Simulation summary

O9Pb3SnTiZr (space group No. 8), -0.5% biaxial strain in the (010) plane / PET-OMAD-S (machine-learned potential) / average volume per atom 13.5 Å³ per atom
Te8Ti5 (space group No. 12) / MACE-MPA-0 (machine-learned potential) / enthalpy of formation -0.76 eV atom⁻¹
ordered GeS0.5Te0.5 (space group No. 160), +1.5% biaxial strain in the (0001) plane, other dimensions held / optB86b-vdW / calculated Eg (direct) 0.616 eV
Pb2SeTe (space group Cm) / DFT (LDA) (remark: doubtful: the gap is so narrow that the bands may be inverted) / directional harmonic mean hole mass ⟨1/mh*⟩⁻¹ 0.122 mₑ
AlCo5Si4 (space group No. 123) / DFT (r2SCAN) / magnetic moment per atom 0.41 μB/atom
C4HoNi4 (space group No. 137) / DFT-PBE (remark: 4f levels left out) / calculated band gap on the k-point mesh, which may exceed the true gap (0 if below 0.1 eV) 0.00 eV
As2O2S (space group No. 5), +4.5% biaxial strain in the (001) plane, other dimensions held / DFT (LDA) / electron effective mass m* 0.83 mₑ
Cs2MgP2Sn (space group No. 115) / DFT-PBEsol / density of states within about 0.2 eV of the Fermi energy 0.398 states/eV per atom
Ag2Au3Cu (space group No. 156) / PET-MAD-S 1.6 (machine-learned potential) / average volume per atom 16.7 Å³ per atom
BrCu3I2 (space group No. 44) / DFT-PBEsol / polycrystalline shear wave velocity 1.615 km s⁻¹ / ΘD (elastic) 185.7 K
BaMoPO6 (space group P312) / DFT (r2SCAN) / enthalpy of formation -2.46 eV atom⁻¹
C2Hf2Ta (space group No. 166) / RPA@r2SCAN / enthalpy of formation -0.79 eV atom⁻¹
Co9Ga2Zn (space group No. 123), at 4 GPa / GAM / magnetic moment per atom 1.14 μB/atom
AgInTe2 (space group Pna21) / DFT (LDA) / enthalpy of formation -0.16 eV atom⁻¹ [measured: AgInTe2 (I-42d): formation enthalpy = -123 kJ/mol]
CoNi2PtSi4 (space group No. 38), Amm2 order with 50% unlike pairs / HISS (remark: doubtful: it includes the strain energy of another functional's geometry) / energy per atom referenced to the I4mm-ordered phase with 100% unlike pairs -26.00 meV/atom
C8H8BrNTe2 (space group No. 4) / PBEsol+D3(BJ) / density of states within about 0.4 eV of the Fermi energy 0.095 states/eV per atom
dimercury diiodide (HgI) (space group No. 139), -3% biaxial strain in the (001) plane, other dimensions held / rev-vdW-DF2 / E(ε) − E(0) 7.164 meV/atom / average of the two in-plane principal stresses (tension taken as positive) -1.169 GPa
La2Zn17 (space group R-3m) / DFT-PBEsol / ρ_calc 7.627 g/cc / mean nearest-neighbour (NN) spacing 2.621 angstrom / a-axis lattice constant 8.955 angstrom / c-axis lattice parameter 13.07 angstrom / first-shell ⟨d⟩ at the Zn site 2.696 angstrom [measured: a = 9.132, c = 13.334 Å (diffraction)]
LiYO2 (space group P4/nmm) / DFT (LDA) / electron effective mass m* 0.53 mₑ
Nb5W4 (space group No. 139), -1.5% biaxial strain in the (001) plane, other dimensions held / OFR2 / density of states within about 0.2 eV of the Fermi energy 0.739 states/eV per atom / E(ε) − E(0) 13.78 meV/atom / average of the two in-plane principal stresses (tension taken as positive) -8.600 GPa
In6P3AsSb2 (space group P3m1), +2% uniaxial strain along [0001] / M06-HF / calculated VBM–CBM gap 4.07 eV
AuCuHfSn4Zr (space group No. 25) / DFT-PBEsol / average volume per atom 20.1 Å³ per atom
r-boron nitride (space group No. 160), at 1.5 GPa / r2SCAN+rVV10 / a-axis lattice constant 2.497 angstrom / c-axis lattice parameter 9.444 angstrom / ρ_calc 2.424 g/cc / mean nearest-neighbour (NN) spacing 1.442 angstrom / shortest bond length from B to its first coordination sphere 1.442 angstrom / maximum first-shell B–neighbour separation r_max 1.442 angstrom [measured: BN (r-BN, R3m) at ambient pressure: a = 2.504, c = 10 Å (298 K, X-ray structural analysis); BN (rhombohedral, R3m) at ambient pressure: density = 2.25 g/cm³]
Au3V (space group No. 221) / DFT (r2SCAN) / ρ_calc 15.59 g/cc / mean nearest-neighbour (NN) spacing 2.891 angstrom / a-axis lattice constant 4.089 angstrom / mean distance between the gold site and the 12 closest atoms 2.891 angstrom
Ti7W5 (space group No. 65) / EAM (force field) (remark: without LO-TO splitting) / highest phonon wavenumber at q = 0 (without LO–TO splitting) 310 cm-1
Pb4S3Se2Sn (space group No. 139) / WC (remark: doubtful: it includes the strain energy of another functional's geometry) / enthalpy of formation -0.59 eV atom⁻¹
Hf2In4O12W (space group No. 1) / DFT (r2SCAN) / ρ_calc 8.575 g/cc / mean nearest-neighbour (NN) spacing 2.064 angstrom / a-axis lattice constant 6.130 angstrom / lattice parameter b 6.243 angstrom / c-axis lattice parameter 6.314 angstrom / mean distance between the tungsten site and the 6 closest atoms 2.068 angstrom
Pt3NiGe4 (space group Pm) / DFT (r2SCAN) / a-axis lattice constant 5.620 angstrom / lattice parameter b 3.658 angstrom / c-axis lattice parameter 6.103 angstrom / ρ_calc 12.37 g/cc / mean nearest-neighbour (NN) spacing 2.443 angstrom / lattice angle β of the conventional cell 90.04 °
Fe3InPt4 (space group No. 47) / hybrid DFT (HSE06) (remark: doubtful: it includes the strain energy of another functional's geometry) / enthalpy of formation -0.53 eV atom⁻¹
carbon diselenide (CSe2) (space group No. 64) / DFT (LDA) (remark: doubtful: it includes the strain energy of another functional's geometry) / enthalpy of formation 0.88 eV atom⁻¹
hematite (diiron trioxide) / r2SCAN+rVV10 / maximum local spin moment 4.184 μ_B [measured: ordered moment = 5 μB (α, corundum, for Fe, approximate, neutron diffraction)]
Co9TiVW (space group No. 160), -2.4% biaxial strain in the (11-20) plane / DFT (r2SCAN) / calculated VBM–CBM gap 0.00 eV